Simulation summary

Measurements on HfAl3 (I4/mmm) find a = 3.988, c = 17.14 Å (powder X-ray diffraction). D023 HfAl3 was studied in r²SCAN+rVV10, where its a equals 3.968 Å and its c equals 17.041 Å. In the lab, TlAsSe2 (P21/c) shows a volume of 27.29 Å³/atom (293 K, diffraction). Within PBE, TlAsSe2 in P2_1/c, no. 14 is found to have a mean atomic volume of 30.4 Å³ per atom. Experiment gives ZnS2 (Pa-3) a = 5.954 Å (pyrite, synthesized under high pressure). pyrite-type ZnS2 was studied in optB86b-vdW, where its a equals 5.950 Å. As measured, ZrCl4 (P2/c) has a = 6.361, b = 7.407, c = 6.256 Å (X-ray diffraction, on the paper's own axes). Within PBE0, the zirconium chloride ZrCl4 in P2/c, no. 13 is found to have an a of 6.981 Å, a b of 8.275 Å, a c of 6.312 Å and a lattice angle β of 105.69 deg. As measured, Na2Ti6O13 (C2/m) has a band gap of 3.5 eV (powder). Within DD-r²SCANH, the sodium titanium oxide Na2Ti6O13 in C2/m, no. 12 (based on the r2SCAN crystal structure) is found to have a calculated lowest direct bandgap of 5.33 eV. Measurements on K2SiO3 (orthorhombic) find a formation enthalpy of -1542 kJ/mol. K2SiO3 in P2_1/c, no. 14 was studied in MS2, where its E_f equals -2.37 eV/atom. CeRu4Sb12 in Im-3 was studied in HSE06, where its mean atomic volume equals 23.4 Å³ per atom. When CoSi (P213) is measured, the bulk modulus is 207 GPa. B20 CoSi in P213 was studied in revTPSS, where its B0 equals 252 GPa. When PdS (P42/m) is measured, the cohesive energy is 3.8 eV per atom. vysotskite (PdS) in P4_2/m, no. 84 was studied in r²SCAN+rVV10, where its cohesion energy equals 4.23 eV/atom. In the lab, AsI3 (R-3) shows a formation enthalpy of -57 kJ/mol (298 K). AsI3 in R-3, no. 148 was studied in BLYP (remark: it relaxed far from the starting structure), where its E_f equals -0.22 eV/atom. In the lab, InP (F-43m) shows a C44 of 46 GPa. zinc-blende InP in F-43m, no. 216 was studied in AM05, where its elastic stiffness coefficient c33 equals 93.8 GPa, its elastic stiffness coefficient c44 equals 44.3 GPa and its elastic stiffness coefficient c66 equals 44.3 GPa. Experimentally, ZnO (P63mc) has a = 3.25, c = 5.213 Å (wurtzite, 298 K). wurtzite ZnO was studied in r²SCANh, where its a equals 3.231 Å and its c equals 5.195 Å. In experiments on CdF2 (Fm-3m), the volume is 13.03 Å³/atom (diffraction). Within vdW-DF3-opt2, cubic CdF2 is found to have a mean atomic volume of 13.2 Å³ per atom. In the lab, GaN (P63mc) shows a highest zone-centre phonon of 692 cm⁻¹ (300 K, inelastic x-ray scattering). Within rVV10, wurtzite GaN in P6_3mc, no. 186 (remark: without LO-TO splitting) is found to have an ω_max(Γ) of 646 cm^-1. In the lab, Ca2N (R-3m) shows a = 3.624, c = 19.1 Å (powder diffraction). Within r²SCAN+D3, Ca2N in R-3m is found to have an a of 3.571 Å and a c of 19.082 Å. Experiment gives Ga4SnS7 (Pc) a = 7.269, b = 6.361, c = 12.408 Å (293 K, X-ray diffraction, on the paper's own axes). Within r²SCAN0, the gallium tin sulfide Ga4SnS7 in Pc, no. 7 is found to have an a of 7.293 Å, a b of 6.400 Å, a c of 12.472 Å and a lattice angle β of 106.34 deg. BaMn2As2 in I4/mmm was studied in r²SCAN+D4, where its mean atomic volume equals 23.1 Å³ per atom. Measurements on Cs2CuCl4 (Pnma) find a bulk modulus of 15 GPa. Within r²SCAN+rVV10, Reuss's bound at 300 K, the cesium copper chloride Cs2CuCl4 in Pnma, no. 62 is found to have a B0 of 14 GPa. When Cd2Re2O7 (Fd-3m) is measured, a = 10.226 Å (cubic pyrochlore, 300 K, powder X-ray diffraction). the cadmium rhenium oxide Cd2Re2O7 in Fd-3m, no. 227 was studied in r²SCAN+D3, where its a equals 10.205 Å. As measured, FeWO4 (P2/c) has a = 4.725, b = 5.696, c = 4.95 Å (neutron powder diffraction, on the paper's own axes). Within PBE, ferberite (FeWO4) in P2/c is found to have an a of 4.724 Å, a b of 5.735 Å, a c of 4.978 Å and a lattice angle β of 89.30 deg. As measured, Rb3Ta2AsS11 (Cc) has an optical gap of 2.21 eV (powder, electronic absorption spectroscopy). Within DD-r²SCANH with spin-orbit coupling, Rb3Ta2AsS11 in Cc (on the r2SCAN+rVV10 structure) is found to have a calculated lowest direct bandgap of 3.42 eV. Within SCAN, the cesium copper zirconium sulfide CsCuZrS3 in Cmcm, no. 63 is found to have a mean atomic volume of 24.0 Å³ per atom. As measured, Ti3GeC2 (P63/mmc) has a bulk modulus of 179 GPa (anvil cell compression). Within RPA, 312 MAX phase Ti3GeC2 (based on the r2SCAN crystal structure) is found to have a B0 of 184 GPa. holmium orthoferrite (HoFeO3) was studied in HSE06+D3, where its ion-clamped dielectric constant equals 4.97.